Simulation summary

Formula, Space group, System, experiment, Theory, Remark, Result
MgZn3O4, P3m1, -1% biaxial strain in the (0001) plane, -, r2SCAN meta-GGA, -, relative change in the (0001) interplanar spacing 1.015 %
VMoSe3S, P3m1, at 2 GPa, -, PBE+D3(BJ), -, unit-cell parameter a 3.223 angstrom; length of lattice vector c 12.09 angstrom; D_calc 6.350 g/cc; average nearest-neighbor distance 2.449 angstrom; minimum distance from V to its nearest neighbors 2.455 angstrom; longest V–X distance (X = first-shell neighbor) 2.458 angstrom
Bi2CoO6Ti, C2/c, -, -, PBE+U, -, unit-cell parameter a 9.769 angstrom; cell length b 5.587 angstrom; length of lattice vector c 9.863 angstrom; β (conventional cell) 108.7 degrees
BLaO3, Pnma, 3 GPa, -, HSE06 hybrid DFT, -, calculated lowest direct band-gap energy E_dir 6.912 eV
Cl2H4MnO2, C2/m, -, -, DFT (PBE), not the ground state, maximum local spin moment 4.832 μB
hausmannite (Mn3O4), -, under uniaxial strain of -0.75% in the [001] direction, -, MACE-MPA-0 (machine-learned potential), not the ground state, E(ε) − E(0) 0.151 meV/atom; applied uniaxial stress (σ > 0 for tension) -0.536 GPa
PtSi2Ta, Pmn2_1, -, -, DFT (PBEsol), -, DOS within ~0.2 eV of EF 0.648 states/eV per atom
Ba2O6PbTi, Amm2, -, -, PW91, -, hole conductivity effective mass (directional harmonic mean) 1.242 mₑ
YGaN2, R-3m, -, -, GW (G0W0@PBE), -, calculated energy band gap 2.25 eV
Bi4MgO12Zn, Pm, -, -, DFT (PBEsol), -, calculated lowest direct band-gap energy E_dir 0.167 eV
AgAsClIn, P3m1, -1% equibiaxial strain in (0001), -, r2SCAN meta-GGA, -, relative change in the (0001) interplanar spacing 0.859 %
O5VW, I4mm, -, -, DFT (PBEsol), doubtful: it includes the strain energy of another functional's geometry, formation energy per atom -2.15 eV/atom
VO2, Pmc21, on the lattice of MnO2, -, revTPSS, -, DOS within ~0.4 eV of EF 0.617 states/eV per atom; maximum local spin moment 0.759 μB
GeSiO4, P63mc, at 10 GPa, -, HSE06@PBE, -, calculated energy band gap 6.61 eV
PtAg3, Pm-3m, -, -, DFT (PBEsol), -, DOS within ~0.2 eV of EF 0.336 states/eV per atom; average electron speed at the Fermi level 8.436 10⁵ m/s; shear modulus (VRH average) 40.70 GPa; Hill Young's modulus EH 112.2 GPa; C11 181.9 GPa; C12 138.9 GPa
Ga2Te2S, -, "sheet, on the lattice of In2Te2S", -, DFT (PBEsol), doubtful, DOS within ~0.2 eV of EF 0.520 states/eV per atom
CuNbO3, R-3c, under uniaxial strain of -1% in the [11-20] direction, unstrained CuNbO3 (C2/m): volume = 13.54 Å³/atom (diffraction), DFT (PBE), -, cell volume per atom 11.3 A^3/atom
Cs2HgF4, I4/mmm, -3% biaxial strain in the (001) plane, -, WC, -, calculated lowest direct band-gap energy E_dir 3.302 eV
PbPd4Si, Pmmn, -, -, AM05, -, DOS within ~0.4 eV of EF 0.497 states/eV per atom
wurtzite GaN, P6_3mc, "(0001) in-plane biaxial strain of +2%, no out-of-plane cell relaxation", "unstrained GaN (P63mc): highest zone-centre phonon = 692 cm⁻¹ (300 K, inelastic x-ray scattering)", DFT (PBEsol), without LO-TO splitting, highest optical phonon frequency at Γ 651 1/cm
ordered Sn0.5Ge0.5C7, P-4m2, -, -, SevenNet-l3i5 (machine-learned potential), -, shear modulus (VRH average) 175.5 GPa; Hill Young's modulus EH 426.1 GPa; C11 494.0 GPa; C12 57.86 GPa; C13 177.3 GPa; C33 427.4 GPa
wurtzite ZnO, P63mc, "+2% uniaxial strain along [11-20], other dimensions held", "unstrained ZnO (P63mc): highest zone-centre phonon = 551.7 cm⁻¹ (single crystal, 10 K, inelastic neutron scattering)", DFT (PBE), without LO-TO splitting, highest optical phonon frequency at Γ 497 1/cm
AlCuMoNi, Pmmm, -1% equibiaxial strain in (001), -, AM05, -, DOS within ~0.2 eV of EF 1.019 states/eV per atom; average electron speed at the Fermi level 2.619 10⁵ m/s
ordered MoSe0.75Te1.25, Pm, "(001) in-plane biaxial strain of -3%, no out-of-plane cell relaxation", -, HSE06@PBE, -, calculated energy band gap 1.10 eV
ordered Si0.5Ge0.5, P2_1/m, +2.4% equibiaxial strain in (001), "Si0.5Ge0.5 (diamond-type random alloy, Fd-3m): highest zone-centre phonon = 490 cm⁻¹ (film, 300 K, Raman scattering)", r2SCAN meta-GGA, without LO-TO splitting, highest optical phonon frequency at Γ 477 1/cm
AsIn3P2, Cm, "Cm ordered phase, 39% dissimilar pairs", -, PET-OMAD-S (machine-learned potential), -, formation energy per atom -0.19 eV/atom
ZrMoN2, P-3m1, -, -, r2SCAN+rVV10, -, DOS within ~0.2 eV of EF 0.343 states/eV per atom
MoS2Te2W, Cm, +1.5% equibiaxial strain in (100), -, r2SCAN+D3(BJ), -, me* 0.54 mₑ
Fe2Li3MnO6, C2/m, -, -, r2SCAN meta-GGA, -, maximum local spin moment 4.070 μB
B4Fe3Mn, Pm, +1% equibiaxial strain in (001), -, DFT-LDA, -, calculated energy band gap 0.00 eV
CaClF, P4/nmm, -1.5% equibiaxial strain in (001), -, optB88-vdW, doubtful, hole conductivity effective mass (directional harmonic mean) 5.774 mₑ
GeCO4, C2, -, -, DFT-LDA, -, me* 0.58 mₑ